formula & symmetry & system & method & V/N [A^3/atom] & measured \\
\hline
O3S3V4 & C2, no. 5 & - & r²SCAN & 14 & - \\
TaIrGe & F-43m & - & rSCAN & 18 & - \\
CdHg3Te6Zn2 & P3m1, no. 156 & - & GGA-PBEsol & 32 & - \\
Be7CdS5Se3 & P3m1, no. 156 & +1% isotropic strain within the (0001) plane & SevenNet-0 (machine-learned potential) & 17 & - \\
YCoSn2 & Cmcm & - & MACE-MPA-0 (machine-learned potential) & 21 & - \\
AgHg2GaTe4 & I-42m & -1.2% biaxial strain in the (001) plane & BEEF-vdW & 35 & - \\
Ni3Sb & Pm-3m, no. 221 & - & HISS & 12 & Ni3Sb (Pmmn): volume 13.02 Å³/atom (diffraction) \\
AlGaMgSe2Te2 & C2, no. 5 & - & vdW-DF & 32 & - \\
Al2PSb & R3m, no. 160 & +1.5% [0001] uniaxial strain & optB88-vdW & 25 & - \\
Ge6Si3Sn & Cm, no. 8 & - & r²SCAN & 23 & - \\
InPdPtSc & F-43m, no. 216 & - & GGA-PBEsol & 17 & - \\
Cd2Mg3S3Se2 & Imm2, no. 44 & - & HSE & 25 & - \\
C2SSeZr4 & P-6m2, no. 187 & - & LDA & 15 & - \\
Cd2Hg2Mg2S5Te & C2, no. 5 & +3% [010] uniaxial strain & HSE & 26 & - \\
Nb2PdPt & P4/mmm, no. 123 & - & PET-OMat-S (machine-learned potential) & 16 & - \\
Heusler Co2MnSn & - & - & LDA & 12 & volume 13.57 Å³/atom (diffraction) \\
Al3Ir2PdTi3 & P-62m, no. 189 & - & TM & 15 & - \\
SrHg3Ga & I4mm & -1.5% uniaxial strain along [100] & r²SCAN & 25 & - \\
AgCu3InMg & R3m, no. 160 & - & r2SCAN-L & 16 & - \\
Sc2SeTe & P6_3/mmc, no. 194 & - & r²SCAN & 23 & - \\
SrPtCuZn & R3m & - & PET-OMAD-S (machine-learned potential) & 21 & - \\
C3HfNb2 & P-3m1, no. 164 & - & HSE & 13 & - \\
Sn3GeO8 & P-4m2 & at 2.5 GPa & r²SCAN & 13 & - \\
AsIn6P3Sb2 & P3m1, no. 156 & - & r²SCAN & 29 & - \\